Within PBEsol, AlInCu₂O₄ in C2/m, #12 (ε_biax = +1% in the (001) plane) is found to have a maximum first-shell bond length around indium of 2.179 Å and an out-of-plane strain normal to (001) of -0.863 %.
Bi4O3S3 in P2/m was studied in r²SCAN, where its mean distance between the bismuth site and the 6 closest atoms equals 2.632 Å.
A sheet of VNbS4 (+1% biaxial strain in its plane) was studied in LDA, where its net magnetic moment μ equals 0.00 μ_B/atom.
Within SCAN, CSi₃O₈ in C2/m, #12 is found to have a directional harmonic mean hole mass ⟨1/m_h*⟩⁻¹ of 1.481 mₑ.
Within SevenNet-l3i5 (machine-learned potential), VNbN₂ in Pmm2, #25 (ε_biax = -0.8% in the (001) plane) is found to have an E(ε) − E(0) of 2.204 meV/atom and an average in-plane stress (σ_xx + σ_yy)/2 (tensile > 0) of -4.550 GPa.
When unstrained MgO (Fm-3m) is measured, the volume is 9.34 Å³/atom (diffraction). Within SCAN, h-magnesia in P6₃/mmc, #194 (ε_biax = -2.4% in the (112̄0) plane) is found to have a volume of 10.6 Å³ per atom.
Within PBE, ordered W₀.₅Mo₀.₅Co₃ in P6̄m2, #187 ([112̄0] axis strained uniaxially by -1%) is found to have a volume of 11.5 Å³ per atom.
ordered HgS₀.₅Te₀.₅ in P4̄m2, #115 (ε_biax = +1% in the (001) plane) was studied in MACE-MPA-0 (machine-learned potential), where its volume equals 32.2 Å³ per atom.
ScTaO4 in P-4m2 was studied in PBE (remark: doubtful), where its effective mass of electrons equals 0.69 mₑ.
Within PBE, Ba2ZrTiO6 in P4mm is found to have a lowest q = 0 optical phonon frequency ν_opt (minus sign if imaginary) of -306.2 1/cm, a mean high-frequency relative permittivity of 5.662 and a static refractive index n(0) averaged over directions of 2.380.
ordered W₀.₅Mo₀.₅S₂ in P6̄m2, #187 (ε_biax = +2% in the (0001) plane) was studied in PBE+D3(BJ), where its lowest q = 0 optical phonon frequency ν_opt (minus sign if imaginary) equals 31.51 1/cm.
CuLi₃F₆ in R3̄, #148 was studied in HSE06, where its calculated E_g equals 3.62 eV.